formula; symmetry; system; method; remark; result; measured
TiPdGe; P-62m, no. 189; +1% uniaxial strain along [11-20]; GGA-PBEsol; without LO-TO splitting; highest Γ-point phonon frequency 265 cm⁻¹; -
InAlB2Sb4; Pmm2; -; GGA-PBEsol; -; "electronic density of states near the Fermi level (within about 0.2 eV) 0.081 states/eV per atom; shear modulus (VRH average) 35.07 GPa; Young's modulus (Voigt–Reuss–Hill average) 89.55 GPa; Poisson's ratio ν_H in the Hill approximation 0.277; empirical-model Hv 5.296 GPa; longitudinal wave speed c_L in a polycrystal 4.515 km s⁻¹"; -
silicon carbide (SiC); Cmmm, no. 65; -; HSE06+D3(BJ); -; atomic volume 14 Å3/atom; SiC (R3m): volume = 10.35 Å³/atom (diffraction)
HfTaPd₁₀; C2/m, no. 12; -; HSE; -; formation energy from the elements -0.7 eV per atom; -
Si₄Ge₃Sn; Cm, no. 8; -3% biaxial strain in the (001) plane; GGA-PBEsol; without LO-TO splitting; highest Γ-point phonon frequency 503 cm⁻¹; -
germanium dioxide (GeO₂); Pna2₁, no. 33; -0.5% uniaxial strain along [100]; GGA-PBEsol; -; "E(ε) − E(0) 0.045 meV/atom; σ (uniaxial, tension positive) -0.186 GPa"; -
FeNiO₃; R-3, no. 148; -; r²SCAN; -; magnetic moment per atom 0.4 μB per atom; -
CdHg4Se4Te; I-4m2; -; rev-vdW-DF2; doubtful: it includes the strain energy of another functional's geometry; formation energy from the elements -0.2 eV per atom; -
Co2N; Pnnm; +2.4% biaxial strain in the (001) plane, other dimensions held; PBEsol+DMFT; -; "largest lasting magnetic moment of any d shell in the paramagnetic regime 0.363 μB; max. instantaneous d moment 1.581 μB; mass enhancement factor 1.752"; -
RbKSc2S4; P-6m2; -; HSE; -; calculated direct band gap 3.692 eV; -
CuAu-ordered InGaP2; P-4m2; -; HSE; doubtful: it includes the strain energy of another functional's geometry; formation energy from the elements -0.4 eV per atom; -
vanadium monoxide (VO); P4/nmm, no. 129; +1.5% shear strain between [100] and [001]; MACE-MPA-0 (machine-learned potential); doubtful: it relaxed to a cell whose proportions differ from the given one's by over 8%; "E(ε) − E(0) 0.407 meV/atom; τ 0.789 GPa"; -
Pb₂GeSi₇; R3m, no. 160; -; r²SCAN; -; atomic volume 24 Å3/atom; -
Cd₂Hg₂ZnS₅; I-4m2, no. 119; -; GGA-PBEsol; -; incompressibility 64 GPa; -
La₄Pt₄Bi₃Sb; Imm2, no. 44; -; GGA-PBEsol; -; lowest zone-centre optic mode frequency (negative when imaginary) -65.10 cm⁻¹; -
AgHg₂InS₄; I-42m, no. 121; +3% uniaxial strain along [001], other dimensions held; SOGGA; -; "E(ε) − E(0) 4.812 meV/atom; σ (uniaxial, tension positive) 2.145 GPa"; -
Y₆Al₂O; Fm-3m, no. 225; -; r²SCAN; -; "longitudinal wave speed c_L in a polycrystal 5.093 km s⁻¹; transverse elastic wave velocity in the polycrystal 2.949 km s⁻¹; elastic Debye temperature θ_D 336.4 K"; -
Fe3CoNi; Cmcm; -; SOGGA; -; "electronic density of states near the Fermi level (within about 0.4 eV) 1.129 states/eV per atom; DOS spin polarization near E_F -36.41 %; maximum local spin moment 2.521 μB"; -
Sn₂SiGe₂; Imm2, no. 44; -; DFT-LDA; doubtful: it includes the strain energy of another functional's geometry; Sn₂Si₃–Sn₂Ge₃ mixing energy (Imm2 endmembers as reference) 1.411 meV/atom; -
ZnYScSSe₃; P1, no. 1; on the lattice of ZnScInSSe3; r²SCAN; -; low-frequency dielectric constant 9; -
CaAuAs; P-6m2, no. 187; +3% uniaxial strain along [1-100]; r²SCAN; -; "electronic density of states near the Fermi level (within about 0.2 eV) 0.224 states/eV per atom; Fermi velocity averaged over the Fermi surface 4.315 10⁵ m/s; E(ε) − E(0) 5.322 meV/atom; σ (uniaxial, tension positive) 2.414 GPa"; -
Rb₂KCl₃; P-3m1, no. 164; -; PET-MAD-S 1.6 (machine-learned potential); without LO-TO splitting; highest Γ-point phonon frequency 171 cm⁻¹; -
Sc2AlGaN4; C2/m; +2.4% biaxial strain in the (001) plane, other dimensions held; r²SCAN; -; calculated electronic band gap 1.6 eV; -
BaSi₆N₈O; Imm2, no. 44; -3.6% biaxial strain in the (001) plane; AM05; -; calculated electronic band gap 4.2 eV; -